With rev-vdW-DF2, we obtain for CoSe$_{2}$ (C2/m) a computed band gap E$_{g}$ of 0.00 eV. Experimentally, CoSe2 (Pa-3) has a band gap of 0 eV (a metal, no gap).
With DFT (r2SCAN), we obtain for HfN$_{4}$VZr$_{2}$ (Cm) (uniaxially strained by +0.75% along [100]) a V/N of 11.4 Å3/atom.
Calculations on AgCdInMgS$_{4}$ (Cm) with MS0 yield a median of the energy distribution of optical transitions of 6.211 eV.
Calculations on MgPdY (Pnma) with DFT (r2SCAN) yield a mean density of states in a window of roughly ±0.4 eV centred on E$_{F}$ of 0.583 states/eV per atom and a relative energy E$_{rel}$ (reference: P$\bar{6}$2m structure) of 1.28 meV/atom.
With DFT (r2SCAN), we obtain for AsGaIn$_{2}$P$_{2}$ (Immm) a unit-cell parameter a of 3.802 Å, a b of 5.439 Å, a c-axis length of 11.68 Å, a density ρ of 6.000 g/cm3, a mean nearest-neighbor separation of 2.674 Å and a smallest first-neighbour distance of indium of 2.733 Å.
With revTPSS, we obtain for AgIn$_{2}$Ni$_{2}$Pd (Amm2) (remark: doubtful: it includes the strain energy of another functional's geometry) an E$_{f}$ of 0.00 eV/atom.
With DFT (r2SCAN), we obtain for HgSe$_{2}$Sn$_{4}$Te$_{3}$ (R3m) an E$_{f}$ of -0.26 eV/atom.
Calculations on GaSiV$_{2}$ (P6$_{3}$/mmc) with DFT (PBEsol) yield a computed band gap E$_{g}$ of 0.00 eV.